DFT results

[PET-MAD-S 1.6 (machine-learned potential)] Cs2MgI2Cl2 [I4/mmm], -0.75% uniaxial strain along [100]: volume = 37.1 Å³/atom
[LDA] Ru₃TiAl₂ [P3̄m1]: volume = 13.2 Å³/atom
[BEEF-vdW] Ti3Mn [Immm]: volume = 15.3 Å³/atom
[r2SCAN+SOC] YPdAuAg [I4̄m2]: volume = 18.7 Å³/atom
[EAM (force field)] PtPd2 [I4/mmm]: volume = 14.7 Å³/atom
[HSE06] Sn₃Si₇ [I4̄m2], biaxial ε∥ = -0.5%, (001) plane: volume = 23.8 Å³/atom
[rigid-ion Morse (force field)] theta-Al2O3 [C2/m], at 1.5 GPa: volume = 8.9 Å³/atom; vs experiment: Al2O3 (C2/m) at ambient pressure: volume = 9.37 Å³/atom (diffraction)
[PET-OMat-S (machine-learned potential)] BaPtAl₂ [R3̄m]: volume = 25.2 Å³/atom
[HSE06] CrSi₂ (chromium disilicide) [Fddd], biaxial ε∥ = +3%, (001) plane: volume = 11.8 Å³/atom; vs experiment: unstrained CrSi2 (P6422): volume = 12.02 Å³/atom (diffraction)
[HSE06] LaAgOSe [P4/nmm], [001] axis strained uniaxially by -1%: volume = 20.0 Å³/atom
[LDA] LiInTe₂ (lithium indium ditelluride) [P3̄m1], under an applied pressure of 2 GPa: volume = 24.1 Å³/atom
[PBEsol] CuBC₄N₄ (copper(I) tetracyanoborate) [P4̄3m], [001] axis strained uniaxially by -4.5%: volume = 15.4 Å³/atom
[mBEEF] NiCu₄ [I4/m]: volume = 11.2 Å³/atom
[MACE-MPA-0 (machine-learned potential)] Ca₂TaO₄ [I4/mmm], under an applied pressure of 2 GPa: volume = 13.6 Å³/atom
[MACE-MPA-0+D3(BJ) (machine-learned potential)] ZnIn2SiP4 [I-42m]: volume = 22.3 Å³/atom
[MACE-MPA-0 (machine-learned potential)] NaAlSe₂ [C2], [010] axis strained uniaxially by +2.4%: volume = 37.3 Å³/atom; vs experiment: unstrained NaAlSe2 (C2/c): volume = 24.88 Å³/atom (diffraction)
[PBEsol] BaGaAlSe₄ [P4/nbm], biaxial ε∥ = -1.5%, (001) plane: volume = 27.5 Å³/atom
[r2SCAN+D3(BJ)] SnZr₂Se₃S₃ [P1]: volume = 24.7 Å³/atom
[HSE06] Pb₃ZnSeTe₃ [Amm2]: volume = 33.0 Å³/atom
[r2SCAN] MnIn [P6/mmm]: volume = 21.3 Å³/atom
[HSE06+D3(BJ)] N4IBr3Cl4 [P-1]: volume = 28.7 Å³/atom
[PBEsol] BaRuGa₃ [I4mm]: volume = 22.2 Å³/atom
[GFN1-xTB (tight binding)] SnSi₇ [R3m]: volume = 23.0 Å³/atom
[Tersoff (force field)] SiGe [R3̄m], biaxial ε∥ = -1.5%, (0001) plane: volume = 20.8 Å³/atom
[HSE06] CsRb2PF6 [R3]: volume = 22.2 Å³/atom
[PET-OMAD-S (machine-learned potential)] AgCu₅ [R32]: volume = 12.3 Å³/atom
[PET-OMat-S (machine-learned potential)] RuPdSi [F-43m]: volume = 15.1 Å³/atom
[AM05] Ba₂H₂O₂ClBr [P3m1]: volume = 22.6 Å³/atom
[HSE06] NbRu₂Al [Fm3̄m], biaxial ε∥ = +0.5%, (001) plane: volume = 14.5 Å³/atom; vs experiment: unstrained NbRu2Al (Fm-3m): volume = 14.43 Å³/atom (diffraction)
[LDA] Ta₂Si (ditantalum silicide) [P4/nmm]: volume = 16.0 Å³/atom
[r2SCAN+D3(BJ)] Hf2ZrS2Te2Se2 [C2/m]: volume = 26.3 Å³/atom
[PBEsol] CaMg₂PAs [P3m1]: volume = 22.0 Å³/atom